Simulation summary

Task: estimate the PET-OMat-S (machine-learned potential) result for SrCu2Al9 in P6/mmm.
Answer: volume per atom 18.5 Å^3/atom

Task: estimate the DFT-r2SCAN result for ZrO2 in P42/nmc (-2% biaxial strain in the (100) plane).
Answer: frequency of the lowest Γ-point optical mode (negative values denote imaginary frequencies) 82.54 cm⁻¹, direction-averaged lattice contribution to the thermal conductivity at room temperature 6.760 W m⁻¹ K⁻¹, κ_ph(300 K) perpendicular to the c axis 7.655 W m⁻¹ K⁻¹, lattice thermal conductivity parallel to c (300 K) 4.970 W m⁻¹ K⁻¹ and average κ_L at room temperature (isotopically pure) 6.789 W m⁻¹ K⁻¹
When unstrained ZrO2 (tetragonal, P42/nmc) is measured, the thermal conductivity is 3 W/(m K) (ceramic, yttria-stabilised (Y-TZP)) and the thermal conductivity is 2.5 W/(m K) (ceramic, 293 K, Y2O3-stabilised (Y-TZP)).

Q: What does DFT-r2SCAN give for LaAlPAs in P-4m2?
A: The ρ is 3.894 g/cm³, the average distance from each atom to its closest neighbor is 2.572 Å, the cell length a is 4.220 Å, the c-axis lattice parameter is 13.02 Å and the avg. NN distance at the La site (4 neighbors) is 2.873 Å.

Task: estimate the DFT-PBEsol result for InAl5AsSb5 in P3m1.
Answer: polycrystalline shear wave velocity 2.535 km/s and Debye temperature derived from elastic moduli 273.6 K

Task: estimate the r2SCAN+rVV10 result for AuNiTe2 in R-3m.
Answer: density of states N(E) averaged over approximately E_F ± 0.2 eV 0.583 states/eV per atom and mean Fermi speed 7.029 10⁵ m/s

Task: estimate the DFT-PBEsol result for Cd3In2GaP3Se3 in Cm (+0.8% isotropic strain within the (010) plane).
Answer: frequency of the lowest Γ-point optical mode (negative values denote imaginary frequencies) 44.47 cm⁻¹

Q: What does AM05 give for Ag2Pd3Zn in P4/mmm?
A: The formation energy per atom is -0.24 eV/atom.

Q: What does DFT-HSE06 give for CuAu-ordered copper indium sulfide (+3% isotropic strain within the (100) plane)?
A: The calculated E_g (direct) is 1.003 eV, the strain energy is 14.87 meV per atom and the mean in-plane stress (negative in compression) is 3.591 GPa.
Measurements on unstrained CuInS2 (chalcopyrite, I-42d) find a band gap of 1.55 eV.

Task: estimate the RS-DDH result for ordered BeSn0.5Ge0.5As2 in I-4 (+2% isotropic strain within the (001) plane).
Answer: calculated bandgap energy 1.11 eV

Task: estimate the DFT-PBEsol result for Nb3CrC4 in Pm-3m (-2% isotropic strain within the (001) plane).
Answer: magnetic moment 0.25 μ_B/atom

Q: What does DFT-PBEsol give for ScYAl2N4 in P2/m?
A: The volume per atom is 10.5 Å^3/atom.

Q: What does HSE06+BSE give for AlNbO4 (aluminium niobate) in F-43m (keeping the AlVO4 lattice)?
A: The binding energy E_b of the lowest-energy direct exciton is 2.338 eV, the energy of the first bright exciton is 4.579 eV and the 589 nm refractive index with excitonic contributions included is 1.628.

Task: estimate the DFT (LDA) result for BaIn2 in Imma (-0.75% biaxial strain in the (001) plane).
Answer: calculated bandgap energy 0.00 eV

Q: What does DFT-PBEsol give for ordered Cd0.25Zn0.75Se0.75Te0.25 in Cm (+1.5% [001] uniaxial strain)?
A: The calculated bandgap energy is 0.26 eV.

Q: What does DFT-r2SCAN give for ordered Ta0.5Nb0.5As2 in Cm?
A: The minimum distance from Ta to its nearest neighbors is 2.662 Å and the longest Ta bond length in the first coordination shell is 3.418 Å.

Q: What does HSE06+D3(BJ) give for TiSe2 (titanium diselenide) in P63mc ((0001) plane strained biaxially by +1.6%, remaining dimensions unchanged)?
A: The frequency of the lowest Γ-point optical mode (negative values denote imaginary frequencies) is 28.14 cm⁻¹.

Q: What does AM05 give for RhSn2 in I4/mcm (+1% isotropic strain within the (001) plane)?
A: The volume per atom is 19.5 Å^3/atom.
In experiments on unstrained RhSn2 (I4/mcm), the volume is 19.37 Å³/atom (diffraction).

Q: What does DFT-HSE06 give for HfRh2Cu in P4/mmm?
A: The Debye temperature derived from elastic moduli is 365.9 K.

Q: What does DFT-PBEsol give for Fe3GaAl2 in P4/mmm (-2.4% isotropic strain within the (001) plane)?
A: The density of states N(E) averaged over approximately E_F ± 0.2 eV is 1.087 states/eV per atom, the spin polarization ratio near the Fermi energy is -71.50 %, the largest on-site spin moment is 0.784 μB, the strain energy is 10.95 meV per atom and the mean in-plane stress (negative in compression) is -6.395 GPa.

Q: What does N12 give for Ba2CaSe3 in P-3m1?
A: The hole conductivity effective mass (directional harmonic mean) is 0.505 mₑ, the modulus of rigidity (Hill average) is 23.64 GPa, the Young's modulus (Voigt–Reuss–Hill average) is 59.41 GPa, the second-order elastic constant C11 is 68.07 GPa and the second-order elastic constant C12 is 23.76 GPa.

Task: estimate the r2SCAN+D3(BJ) result for Ta2AgF12 in P-1.
Answer: formation energy per atom -3.02 eV/atom

Task: estimate the DFT-PBEsol result for Zn3Al2S5Se in R3.
Answer: hole conductivity effective mass (directional harmonic mean) 1.107 mₑ, modulus of rigidity (Hill average) 27.27 GPa, Young's modulus (Voigt–Reuss–Hill average) 69.56 GPa, second-order elastic constant C11 81.57 GPa and second-order elastic constant C12 32.53 GPa

Task: estimate the Stillinger-Weber (force field) result for Cd5ZnSeS3Te2 in Cm ((010) plane strained biaxially by -3%, remaining dimensions unchanged).
Answer: frequency of the lowest Γ-point optical mode (negative values denote imaginary frequencies) 71.73 cm⁻¹

Q: What does DFT-HSE06 give for Ni2Si (dinickel silicide) in Pmmn?
A: The density of states N(E) averaged over approximately E_F ± 0.2 eV is 0.226 states/eV per atom.

Q: What does PBEsol+U give for zinc-blende ZnTe (+1.5% shear deformation between [001] and [110]) (remark: doubtful)?
A: The static dielectric constant ε_0 is 11.3.
Measurements on unstrained ZnTe (zincblende, F-43m) find a static permittivity of 9.7 (300 K).

Q: What does PET-OMAD-S (machine-learned potential) give for LaIn2Al in P4/mmm?
A: The second-order elastic constant C44 is 40.51 GPa, the ν_VRH is 0.308, the longitudinal wave speed c_L in a polycrystal is 3.939 km/s, the polycrystalline shear wave velocity is 2.076 km/s and the Debye temperature derived from elastic moduli is 238.1 K.

Q: What does AM05 give for Sr2MnO3 in Immm (+1% uniaxial strain along [010])?
A: The density of states N(E) averaged over approximately E_F ± 0.2 eV is 0.176 states/eV per atom, the spin polarization ratio near the Fermi energy is -31.54 % and the largest on-site spin moment is 3.273 μB.

Task: estimate the rev-vdW-DF2 result for ScInSe3 in P21/m.
Answer: conduction-band effective mass 0.20 mₑ

Q: What does rVV10 give for YSeI in Pmmn?
A: The frequency of the lowest Γ-point optical mode (negative values denote imaginary frequencies) is 39.38 cm⁻¹.

Q: What does DFT (LDA) give for Ni5Ag in P4/mmm?
A: The density of states N(E) averaged over approximately E_F ± 0.2 eV is 1.571 states/eV per atom, the spin polarization ratio near the Fermi energy is -74.76 % and the largest on-site spin moment is 0.637 μB.

Task: estimate the PET-OMat-S (machine-learned potential) result for TaNb3Ga2B2 in Cm.
Answer: K_0 155 GPa

Q: What does DFT-PBEsol give for Zn3MoN4 in Pmn21 (-2% biaxial strain in the (001) plane) (remark: without LO-TO splitting)?
A: The top zone-centre optical mode is 849 cm⁻¹.